## cubic Cd3BeTe4 (P-43m)
r²SCAN+rVV10 results
magnetic moment: 0.00 μB per atom

## Bi2TeO6 (Cmce)
r²SCAN results
magnetic moment: 0.00 μB per atom

## rhombohedral RbCeTe2 (R-3m)
r²SCAN results
volume: 40.7 Å³ per atom
lab value: volume = 39.57 Å³/atom (diffraction)

## orthorhombic Bi24V2O41 (P222), point defect Li_Bi
r²SCAN, against HSE06's band edges results
defect's deepest level, from the nearer band edge: 0.69 eV
peak of the defect's emission: 1.35 eV
defect's classical barrier to capture: 0.56 eV

## orthorhombic ZrSnO4 (Cmmm)
DD-RSH-CAM with spin-orbit coupling results
calculated band gap: 5.15 eV

## orthorhombic CuPtSbS2 (Pnma)
r²SCAN+rVV10 results
magnetic moment: 0.00 μB per atom

## TlMo3Se3 (P63/m)
r²SCAN results
calculated band gap: 0.00 eV
lab value: band gap = 0 eV (Fe3Te3Tl type, a metal, no gap)

## orthorhombic Ca2HfO4 (Pbam)
r²SCAN+rVV10, with faces that a learned potential relaxed and DFT didn't results
formation energy of a 5 nm particle, from slabs that a learned potential relaxed and DFT didn't: -3.441 eV per atom

## Hf2Ti3Ge4 (P21/c), (100) surface
r²SCAN results
surface energy: 1.74 J/m²

## tetragonal HoTiGe (P4/nmm)
r²SCAN results
volume: 20.7 Å³ per atom
lab value: volume = 20.34 Å³/atom (diffraction)

## rhombohedral Ti6GaC (10-11) (R-3)
r²SCAN results
surface energy: 2.02 J/m²

## rhombohedral TlCaF3 (R3m)
a hybrid's calculation of manganese's light (HSE06 ΔSCF on r²SCAN+U's structure, scaled to measurement) results
energy of Mn²⁺'s emission: 2.217 eV

## monoclinic CsAlSe2 (C2/c)
r²SCAN+rVV10 results
density: 3.97 g/cm³
energy above competing phases: -99 meV/atom
cohesive energy: 3.87 eV/atom

## MgZrO3 (R3c), interstitial Na
r²SCAN, against HSE06's band edges results
defect's donor level, below the conduction-band bottom: 0.99 eV
defect's deepest level, from the nearer band edge: 0.99 eV

## orthorhombic V3C (010) (Cmcm)
the study of adsorption in HSE06+D4 (starting from r²SCAN's structures) results
adsorption energy of O by HSE06+D4: -3.38 eV

## triclinic Ca2V2O7 (001) (P-1), slab: large
the study of adsorption in HSE06 (starting from r²SCAN's structures) results
adsorption energy of H2O by HSE06: -0.82 eV

## Zr2Ir (I4/mcm)
r²SCAN, from the Fermi surface results
mean plasma frequency: 3.32 eV

## orthorhombic ordered Ta1.75Nb0.25W (Immm)
r²SCAN+rVV10 results
volume: 17.0 Å³ per atom

## MnCr2Se4 (C2/m)
r²SCAN results
largest atomic moment: 4.30 μB
magnetisation: 0.00 T
lead of parallel spins over the best other order: -8 meV per magnetic atom

## tetragonal CuIn5Te8 (P-42m)
r²SCAN+rVV10 results
density: 5.75 g/cm³
energy above competing phases: 7 meV/atom
cohesive energy: 3.05 eV/atom

## orthorhombic Sr3Hf2O7 (Ccce)
r²SCAN+rVV10 results
magnetic moment: 0.00 μB per atom

## Sr4Sn11WO16 (P1)
HSE06 results
calculated band gap: 1.20 eV

## triclinic Ag2HgSnTe2Se2 (101) (P1)
r²SCAN+rVV10 results
remark: perhaps lowered by a distortion
surface energy: 0.34 J/m²

## trigonal Pb2Bi2Po5 (P-3m1)
r²SCAN+rVV10 results
magnetic moment: 0.00 μB per atom

## Ca35RuN12Te18 (P1), (110) surface
r²SCAN+rVV10 results
surface energy: 0.72 J/m²

## tetragonal Mg8Hg4Zn3BeS16 (001) (I-4m2)
r²SCAN results
surface energy: 0.68 J/m²

## YbNiBi (F-43m)
r²SCAN+rVV10 results
density: 11.08 g/cm³
energy above competing phases: 68 meV/atom
cohesive energy: 3.79 eV/atom
states at Fermi level: 2.36 per eV per atom

## monoclinic AsSe2 (C2/m)
HSE06 results
calculated least direct gap: 1.15 eV
calculated band gap with spin-orbit coupling: 1.06 eV

## tetragonal HfTa2N (P4/nmm), dilute limit of Bi doping
r²SCAN results
heat of solution of Bi: 1.58 eV
heat of solution of Bi at saturation: 1.58 eV
change of volume by one atom of Bi: 4.6 Å³

## trigonal Sr3Ga3SbSi2O14 (10-10) (P321)
r²SCAN results
ionization energy: 6.08 eV

## triclinic Bi16GaSn15O56 (P-1)
r²SCAN results
remark: the magnetic order is undecided
largest atomic moment: 0.11 μB
magnetisation: 0.01 T
size of the spin polarisation at Fermi level: 98 %

## orthorhombic LaRe2Si2 (Imma)
r²SCAN results
density: 10.17 g/cm³
energy above competing phases: -34 meV/atom
cohesive energy: 6.26 eV/atom
states at Fermi level: 0.31 per eV per atom
lab value: density = 10.42 g/cm³ (single crystal, X-ray density, X-ray diffraction)